crystal & space group & case & method & remark & result & experimental value \\
\hline
CaMg2Pd3 & P4/mmm & - & hybrid DFT (HSE06) & - & atomic volume 17.8 Å³ per atom & - \\
Ge2 Y1 Zn2 & P-3m1, no. 164 & - & hybrid DFT (HSE06) & - & theoretical band-gap energy 0.00 eV & - \\
Bi1 Ge1 Mg2 P3 Si1 & P1, no. 1 & - & DFT (r2SCAN) & - & mass density 3.922 g/cm^3; mean nearest-neighbour distance 2.385 angstrom; unit cell dimension a 5.865 angstrom; lattice parameter b 6.034 angstrom; cell length c 6.764 angstrom; average distance d_avg from Si to the 3 nearest atoms 2.268 angstrom & - \\
C40 vanadium disilicide & - & - & hybrid DFT (HSE06) & - & atomic volume 12.4 Å³ per atom & volume = 12.82 Å³/atom (diffraction) \\
C4 Si3 Ti1 & R3m, no. 160 & - & OFR2 & - & theoretical minimum direct band gap 1.638 eV & - \\
Cu8 Mn1 & I4/mmm, no. 139 & - & r²SCAN+rVV10 & not the ground state & atomic volume 11.7 Å³ per atom & - \\
Cu2 Sn2 Zr1 & I4/mmm, no. 139 & - & OFR2 & - & formation energy -0.05 eV/atom & - \\
Al1 La1 S2 & Pmn21, no. 31 & - & PET-OMat-S (machine-learned potential) & - & bulk modulus B 49 GPa & - \\
In2O3 (indium oxide) & Pbcn, no. 60 & -3% biaxial strain in the (010) plane & PET-OMat-S (machine-learned potential) & without LO-TO splitting & top zone-centre optical mode 611 cm⁻¹ & In2O3 (Ia-3): highest zone-centre phonon = 636 cm⁻¹ (at 10 K, by Raman spectroscopy, on a single crystal) \\
Hg1 Se2 Zn1 & Cm, no. 8 & at 4 GPa & WC & doubtful: the gap is so narrow that the bands may be crossed or inverted & theoretical band-gap energy 0.02 eV & - \\
In2Ga2AlP5 & Imm2 & - & DFT-PBEsol & without LO-TO splitting & top zone-centre optical mode 427 cm⁻¹ & - \\
SP2O6F2 & P-3 & - & r²SCAN+D3(BJ) & - & formation energy -1.76 eV/atom & - \\
Ag1 Li1 S4 Sc2 & I-4, no. 82 & - & DFT-PBEsol & - & bulk modulus B 48 GPa & - \\
Al2 Ca1 Se1 Te3 & P1, no. 1 & - & DFT (LDA) & doubtful: it includes the strain energy of another functional's geometry & formation energy -0.82 eV/atom & - \\
Al1 Ga1 N2 & P-4m2, no. 115 & at 10 GPa & DFT (r2SCAN) & - & theoretical minimum direct band gap 3.563 eV & - \\
Li1 Ni1 Sc1 Si1 & F-43m, no. 216 & - & DFT (r2SCAN) & - & lowest zone-center optical phonon frequency (negative if imaginary) 211.2 cm⁻¹; birefringence n∥ − n⊥ relative to the optic axis 0.000 & - \\
H6 Rb3 Rh1 & Fm-3m, no. 225 & -1.6% uniaxial strain along [110] & DFT (r2SCAN) & - & theoretical band-gap energy 3.42 eV & - \\
Ac1 O6 S1 Sc1 & P312, no. 149 & - & r²SCAN+D3(BJ) & - & theoretical minimum direct band gap 3.120 eV & - \\
Ge2 Mg1 O7 Zn4 & R3m, no. 160 & - & DFT (r2SCAN) & - & formation energy -1.45 eV/atom & - \\
Hf1 Mo1 N4 Ti2 & P3m1, no. 156 & - & HISS & - & average DOS within approximately ±0.2 eV of the Fermi level 0.374 states/eV per atom & - \\
Ge1 Hf1 & Pnma, no. 62 & - & hybrid DFT (HSE06) & without LO-TO splitting & top zone-centre optical mode 249 cm⁻¹ & - \\
RuAl2 & Fddd & +0.75% uniaxial strain along [010] & evGW0@r²SCAN & - & theoretical minimum direct band gap 1.549 eV & - \\
tetragonal yttrium oxyfluoride & - & - & DFT-PBEsol & - & atomic volume 13.1 Å³ per atom & YOF (R-3m): volume = 13.10 Å³/atom (diffraction) \\
Au1 Ir1 O2 & P63/mmc, no. 194 & on the lattice of AuAlO2 & HISS & - & theoretical band-gap energy 2.68 eV & - \\
Cd2HgS2Te & P3m1 & - & hybrid DFT (HSE06) & doubtful: the gap is so narrow that the bands may be inverted & electron band mass 0.06 m₀ & - \\
ZrGeO4 (zirconium germanate) & C2221, no. 20 & - & rigid-ion Morse (force field) & - & atomic volume 26.6 Å³ per atom & ZrGeO4 (I41/a): volume = 10.41 Å³/atom (diffraction) \\
Ta5 W4 & P-3m1, no. 164 & - & PET-MAD-S 1.6 (machine-learned potential) & - & c44 52.80 GPa; Poisson's ratio (Voigt–Reuss–Hill average) 0.352; polycrystalline longitudinal elastic wave velocity vl 3.799 km s⁻¹; polycrystalline shear wave velocity 1.813 km s⁻¹; θD from elastic constants 236.2 K & - \\
CaTiO3 (calcium titanate) & Imma, no. 74 & on the lattice of CaSnO3 & HLE17 & - & theoretical minimum direct band gap 2.051 eV & unstrained CaTiO3 (orthorhombic perovskite, Pnma): smallest direct gap = 3.5 eV (Gamma-Gamma, approximate) \\
Mg1 Pb2 S1 Se2 & Imm2, no. 44 & - & vdW-DF3-opt2 & doubtful: it includes the strain energy of another functional's geometry & formation energy -0.82 eV/atom & - \\
Al2 N3 Sc1 & Imm2, no. 44 & - & DFT-PBEsol & - & bulk modulus B 180 GPa & - \\
C4 Mo1 Si1 W2 & P3m1, no. 156 & - & HSE12s+SOC & - & average DOS within approximately ±0.2 eV of the Fermi level 0.348 states/eV per atom & - \\
Al1 La1 Mg1 Y1 & F-43m, no. 216 & - & PET-OMAD-S (machine-learned potential) & - & Hill shear modulus 23.97 GPa; VRH Young's modulus 61.52 GPa; c11 59.51 GPa; c12 41.10 GPa; c44 44.50 GPa; Poisson's ratio (Voigt–Reuss–Hill average) 0.283 & - \\